Computed values

beta-pyrochlore CsOs2O6, neutral vacancy on the Cs sublattice, 36 atoms per supercell; GGA-PBEsol (remark: doubtful: the average over energy may be far from the value at the Fermi level itself, and can even change the other way); D(E) averaged from about 0.4 eV below to about 0.4 eV above EF 0.616 states/eV per atom
Ti3AlO6 [No. 146]; GGA-PBEsol; unit-cell parameter a 4.991 angstrom; unit cell dimension c 13.66 angstrom
La3NbO7 [No. 63], neutral vacancy on the O sublattice (next to 2 Nb), relative to the pure elements, supercell of 44 atoms; GGA-PBE; formation enthalpy 5.9 eV
half-Heusler ZrPdSn, neutral vacancy on the Sn sublattice, relative to the pure elements, supercell of 24 atoms; GGA-PBE; formation enthalpy 4.0 eV
Nb2WMoS8 [No. 25], Nb-site Sb (site 1 of 2), 1-in-8 replacement; GFN1-xTB (tight binding); D(E) averaged from about 0.4 eV below to about 0.4 eV above EF 0.547 states/eV per atom
Na6BiSbO8 [No. 3]; PBE+D3; computed band gap Eg 1.2 eV
cubic perovskite barium titanate; GGA-PBE; mean electronic dielectric constant ε∞ 6.713; direction-averaged n(0) 2.591; birefringence (ne − no) 0.000 [measured: refractive index 2.4 (cubic perovskite, single crystal, paraelectric phase); BaTiO3 (P4mm): electronic permittivity 5.8 (square of refractive index), size of the birefringence 0.097 (single crystal, at 450 nm)]
SnMo3S8 [No. 187], neutral vacancy on the S sublattice (site 3 of 4), 36 atoms per supercell; PBE+D3(BJ); average outward relaxation of the first-neighbor shell around the defect 0.025 angstrom; greatest distance moved by any host atom 0.118 angstrom
Mo4S3TeSe4 [Pm]; rev-vdW-DF2; hole conductivity effective mass (directional harmonic mean) 1.105 m_0; mixing energy relative to Mo4S3Te5 and Mo4S3Se5 in the Pm structure 8.727 meV per atom
H2NiO2 [No. 164]; rev-vdW-DF2; volume per atom 8 A^3/atom [measured: volume 7.80 Å³/atom (293 K, diffraction)]
Li3Mg3Ag2 [No. 38], Mg-site Au (site 1 of 2), 16.7% Au doping; LDA; D(E) averaged from about 0.4 eV below to about 0.4 eV above EF 0.364 states/eV per atom
InGaP2(100) surface [No. 31], slab thickness = 6.1 Å; LDA; electron affinity χ 4.5 eV
Mg2SnGeO6 [No. 146], Ge-site Bi, 1-in-4 replacement; GGA-PBEsol; unit-cell parameter a 5.206 angstrom; unit cell dimension c 14.00 angstrom; average distance from the dopant site to its 6 nearest neighbors 2.212 angstrom; lattice volume change on a per-atom basis 4.031 %
CrFe2Al(110) surface [No. 225], slab thickness = 7.9 Å; GGA-PBE (remark: doubtful: it includes the strain energy of another functional's geometry); surface energy γ 2.4 J m⁻²
MgZn3Se4 [No. 215]; GGA-PBE; mean electronic dielectric constant ε∞ 6.552; direction-averaged n(0) 2.560; birefringence (ne − no) 0.000
InGa2As3 [No. 119]; PBE+D3; volume per atom 25 A^3/atom
bismuth scandate [No. 161]; GGA-PBEsol; unit-cell parameter a 5.716 angstrom; unit cell dimension c 14.30 angstrom; ρ 7.438 g/cm^3; mean distance to the closest neighbouring atom 2.101 angstrom; average distance from Sc to its 6 nearest neighbors 2.113 angstrom
CaIn2P2 [P63/mmc], (11-20) surface, 8.0 Å film; SevenNet-0+D3(BJ) (machine-learned potential); surface energy γ 0.9 J m⁻²
InGa6YN8 [P-42m], Co substituting for Ga (site 1 of 3), 1 in 12; GGA-PBE; largest atomic spin magnetic moment 2.539 μB
cubic indium nitride(110) surface, slab thickness = 3.5 Å; GGA-PBEsol; mean distance to the closest neighbouring atom 2.046 angstrom; extent of the slab's atomic coordinates along the surface normal 1.822 angstrom; minimum distance between any two atoms 2.046 angstrom
NaLiSe(110) surface [No. 216], slab thickness = 9.2 Å; HSE06@PBE (remark: doubtful: the cells may differ in a second way, such as a distortion that only some of them made, so their differences needn't come from the stated change); computed band gap Eg 3.2 eV
WMoSi4(001) surface [No. 141], slab thickness = 15.6 Å; r²SCAN (remark: doubtful: it includes the strain energy of another functional's geometry); surface energy γ 2.6 J m⁻²
hafnium digermanide [No. 63], neutral native Hf interstitial, 30 atoms per supercell; GGA-PBEsol; greatest distance moved by any host atom 0.505 angstrom
TiNbC2 [No. 166], C-site B, 1-in-14 replacement; GGA-PBE; unit-cell parameter a 3.132 angstrom; unit cell dimension c 15.28 angstrom; average distance from the dopant site to its 6 nearest neighbors 2.243 angstrom; lattice volume change on a per-atom basis 0.664 %